Simulation summary

Crystal & Space group & Functional & Atomic volume [Å³/atom] & measured \\
\hline
orthorhombic VTiGe$_{2}$Si$_{2}$ & No. 22 & PBE & 14 & - \\
hexagonal In$_{2}$SeS & No. 186 & PET-MAD-S 1.6+D3(BJ) (machine-learned potential) & 28 & - \\
orthorhombic yttrium monoselenide & No. 71 & PBEsol & 23 & YSe (Fm-3m): volume = 23.19 Å³/atom (diffraction) \\
rhombohedral NbAlN$_{2}$ & No. 166 & r2SCAN & 9 & - \\